DFT results

In experiments on unstrained AlAs (F-43m), the volume is 22.67 Å³/atom (diffraction). When AlAs ((001) biaxial strain, ε = -2.25%) is calculated with DFT (LDA), the volume is 22 Å3/atom.
As measured, ZnO (P63mc) has a volume of 11.90 Å³/atom (298 K, diffraction). We ran DFT (PBE) on zinc-blende ZnO and found that its volume is 12 Å3/atom.
When tetragonal LaRhGa₃ [I4mm, No. 107] is calculated with PET-OMat-S (machine-learned potential), the volume is 20 Å3/atom.
We ran PET-OMAD-S (machine-learned potential) on tetragonal TiSiC₂ [P4̄m2, No. 115] and found that its volume is 12 Å3/atom.
Measurements on unstrained PbS (Fm-3m) find a volume of 25.86 Å³/atom (120 K, diffraction). We ran DFT (LDA) on galena (PbS) ((001) biaxial strain, ε = +2.4%) and found that its volume is 26 Å3/atom.
When β-NaN₃ ((0001) biaxial strain, ε = +1.6%) is calculated with DFT (PBEsol), the volume is 15 Å3/atom.
Experiment gives ZrB2 (P6/mmm) at ambient pressure a volume of 10.18 Å³/atom (diffraction). We ran PET-OMAD-S (machine-learned potential) on AlB2-type ZrB₂ [P6/mmm, No. 191] (at 5 GPa) and found that its volume is 10 Å3/atom.
We ran PET-OMat-S (machine-learned potential) on tetragonal ordered CdS₀.₅Se₀.₅ [P4̄m2, No. 115] and found that its volume is 28 Å3/atom.